hexagonal InNi2Sb (space group P-6m2) was studied in r2SCAN, where its resistivity from phonons at 300 K (in the basal plane) equals 5.760 μΩ cm, its resistivity from phonons at 300 K (along c) equals 19.26 μΩ cm, its electron-phonon coupling constant λ equals 0.272 and its electrons' mean free path at 300 K equals 12.94 nm. Within MACE-MPA-0 (machine-learned potential), rhombohedral InGa3P3Bi (space group R3m) (remark: without LO-TO splitting) is found to have a highest zone-center phonon of 348 cm⁻¹. Within MACE-MPA-0 (machine-learned potential), tetragonal AlLaLi2O4 (space group I-42m) (remark: without LO-TO splitting) is found to have a highest zone-center phonon of 676 cm⁻¹. ZnSbS3 (space group C2/m) was studied in rVV10, where its shear modulus (Hill average) equals 12.41 GPa, its Young's modulus (Hill average) equals 32.42 GPa and its Poisson's ratio (Hill average) equals 0.306. hexagonal HfN (space group P6_3/mmc) was studied in SCAN, where its volume equals 11.4 Å³ per atom. Experiment gives HfN (Fm-3m) a volume of 11.53 Å³/atom (diffraction). Zn2SeCl2 (space group P-3m1) was studied in rVV10, where its volume equals 21.1 Å³ per atom. Within LDA, FePd (space group I41/amd) is found to have a magnetic moment of 1.56 μB per atom. In experiments on FePd (disordered fcc, Fm-3m), the saturation moment per atom is 1.5 μB (298 K, atomically disordered). Within r2SCAN, monoclinic BiZnS2Cl (space group C2/m) is found to have a density of 5.708 g/cm³, a mean distance to the nearest neighbour of 2.525 Å, a lattice constant a of 12.37 Å, a lattice constant b of 3.877 Å, a lattice constant c of 9.075 Å and a β of the conventional cell of 91.41 °. orthorhombic ordered Sn0.5Si0.5O2 (space group Cmmm) ([001] axis strained uniaxially by +2%) was studied in HSE06, where its theoretical band gap equals 4.00 eV. monoclinic Y2LuLaO6 (space group Pm) (+1% [100] uniaxial strain, lateral dimensions fixed) was studied in PET-OMAD-S (machine-learned potential) (remark: doubtful: it relaxed to a cell whose proportions differ from the given one's by over 8%), where its energy relative to the unstrained cell equals 0.641 meV/atom and its uniaxial stress, positive in tension equals 1.491 GPa. Within HSE06, cubic CdPtY2 (space group Fm-3m) is found to have a theoretical band gap of 0.00 eV. CsTlCaBrI3 (space group Imm2) was studied in HISS (remark: without LO-TO splitting), where its highest zone-center phonon equals 228 cm⁻¹.